DFT results

formula & symmetry & system & functional & theoretical energy gap [eV] & measured \\
\hline
C$_{14}$H$_8$Se$_2$ & P2$_1$/c, no. 14 & at 3 GPa & DD-r2SCANH & 3.78 & - \\
Li3VO4 & I4/mmm & on the lattice of Li3NbO4 & evGW@r2SCAN & 2.01 & unstrained Li3VO4 (Pmn21): optical gap = 3.87 eV (single crystal, UV-visible transmission edge) \\
L12 Pt3Sn & Pm-3m & -1% uniaxial strain along [111] & HSE12s & 0.00 & - \\
CaAl$_2$Sb$_2$ & R$\bar{3}$m, no. 166 & - & DFT-HSE06 & 0.33 & - \\
C2H8MnN2O4Te2 & P21/c & at 8 GPa & revM11 & 7.83 & - \\
H2Ca2O3 & P-3m1 & - & DFT (LDA) & 3.82 & - \\
AuPbBi & P3m1, no. 156 & +2% biaxial strain parallel to (0001) & rSCAN & 0.00 & - \\
Ti$_2$MoSi$_2$ & P4/mbm, no. 127 & lattice fixed to that of V$_2$MoSi$_2$ & DFT-HSE06 & 0.00 & - \\